CoRhCl6 (R3) | r²SCAN+U | net magnetic moment μ 0.25 μ_B/atom
CaO2 (C2/c) | r²SCAN | net magnetic moment μ 0.00 μ_B/atom
Li4MnCr3O8 (lithium manganese chromium oxide) (C2/m) | r²SCAN+U | net magnetic moment μ 0.00 μ_B/atom
NaMnVO4 (sodium manganese vanadium oxide) (C2/c) | r²SCAN+U | net magnetic moment μ 0.00 μ_B/atom
CaMnIrO6 (calcium manganese iridium oxide) (Fdd2) | r²SCAN | net magnetic moment μ 0.00 μ_B/atom
Mn-Rh-Ir compound Mn2RhIr (P4/mmm) | GGA-PBE | net magnetic moment μ 0.00 μ_B/atom
Tm-Pd-In compound TmPd5In3 (P3m1) | GGA-PBE (remark: 4f moments left out) | net magnetic moment μ 0.00 μ_B/atom
SrHgSiTe4 (C2) | r²SCAN | net magnetic moment μ 0.00 μ_B/atom
Tl4Cd3F12 (thallium cadmium fluoride) (R-3m) | r²SCAN | net magnetic moment μ 0.00 μ_B/atom
B20 FeGe | r²SCAN | net magnetic moment μ 0.00 μ_B/atom; vs experiment: net moment = 0.5 μB/atom (on a bulk sample)
alpha-GaO(OH) | r²SCAN+D4 | net magnetic moment μ 0.00 μ_B/atom
beta-TiCl3 | HSE06+D3 | net magnetic moment μ 0.00 μ_B/atom
Rb2NaMnF6 (rubidium sodium manganese fluoride) (I4/mmm) | r²SCAN (remark: the magnetic order is undecided) | net magnetic moment μ 0.40 μ_B/atom
SrCu2Mn2S4 (strontium copper manganese sulfide) (P2/m) | r²SCAN | net magnetic moment μ 0.00 μ_B/atom
Cs2NiP2 (cesium nickel phosphide) (Cmcm) | r²SCAN | net magnetic moment μ 0.00 μ_B/atom
pyrite-type CuS2 | r²SCAN+rVV10 | net magnetic moment μ 0.00 μ_B/atom
PaAs2 (protactinium arsenide) (P4/nmm) | r²SCAN | net magnetic moment μ 0.00 μ_B/atom
Ti-V-W compound TiV2W (F-43m) | r²SCAN | net magnetic moment μ 0.00 μ_B/atom
WIrB4 (tungsten iridium boride) (P-6m2) | r²SCAN | net magnetic moment μ 0.00 μ_B/atom
La2SbO2 (I4/mmm) | GGA-PBE | net magnetic moment μ 0.00 μ_B/atom
PbBiO(AsO4) (C2/m) | r²SCAN | net magnetic moment μ 0.00 μ_B/atom
CaB2O4 (I-4) | r²SCAN | net magnetic moment μ 0.00 μ_B/atom
LaAlCrS4 (lanthanum aluminum chromium sulfide) (I4/mcm) | r²SCAN+rVV10 | net magnetic moment μ 0.00 μ_B/atom
BaSrAgRuO5 (Pmmm) | r²SCAN | net magnetic moment μ 0.00 μ_B/atom
Mg2Ru3IrSi2 (magnesium ruthenium iridium silicide) (P-4m2) | r²SCAN | net magnetic moment μ 0.00 μ_B/atom
TlMnSe2 (thallium manganese selenide) (P-3m1) | r²SCAN | net magnetic moment μ 1.00 μ_B/atom
Hg2SnSe4 (mercury tin selenide) (I-42m) | r²SCAN+rVV10 | net magnetic moment μ 0.00 μ_B/atom
NaNiAs (P4/nmm) | r²SCAN | net magnetic moment μ 0.00 μ_B/atom
Lu-Ni-Cd compound Lu2NiCd (Fm-3m) | GGA-PBE | net magnetic moment μ 0.00 μ_B/atom
La-Pt-Ga compound LaPtGa (Pnma) | r²SCAN | net magnetic moment μ 0.00 μ_B/atom
CaUF6 (calcium uranium fluoride) (P21/m) | r²SCAN (remark: the magnetic order is undecided) | net magnetic moment μ 0.00 μ_B/atom
LiLu5Se8 (Cm) | r²SCAN+rVV10 | net magnetic moment μ 0.00 μ_B/atom